Simulation summary

## Ba₂HfTiRh₂As₄ (No. 21)
r2SCAN results
formation energy from the elements: -1.1 eV per atom

## perovskite KZnF3 (Pm-3m)
PBEsol results
atomic volume: 13 A^3/atom
expt.: volume 13.29 Å³/atom (diffraction)

## AuInSe₂ (No. 1)
r2SCAN-L results
theoretical band gap: 1.5 eV

## ScIn2AlN4 (P2/m)
r2SCAN results
electron effective mass: 0.18 m₀

## NbPd₂ (No. 71), 2 GPa
LDA results
atomic volume: 15 A^3/atom

## NiAgPb₄ (No. 123)
r2SCAN results
atomic volume: 26 A^3/atom

## TaNO (No. 12)
LDA results
atomic volume: 13 A^3/atom
expt.: volume 13.51 Å³/atom (diffraction)

## HfRu₂B₂ (No. 139), 4 GPa
r2SCAN+SOC results
atomic volume: 12 A^3/atom

## In₄S₄TeSe (No. 44), +4.5% shear, axes [010] and [001]
TPSSh results
theoretical band gap: 2.3 eV

## Mo2IrRh (P4/mmm), +1.6% biaxial strain in the (001) plane
HSE06 results
remark: without LO-TO splitting
highest Γ-point phonon frequency: 198 cm-1

## Mo₂PtAu (No. 65)
MACE-MPA-0 (machine-learned potential) results
lowest zone-centre optic mode frequency (negative when imaginary): -57.71 cm-1

## scheelite-type LuVO4 (I41/a), +2.4% biaxial strain in the (110) plane, other dimensions held
TPSSh results
theoretical band gap: 3.5 eV
expt.: unstrained LuVO4 (I41/amd): band gap 3.79 eV (normal-incidence reflectance maximum)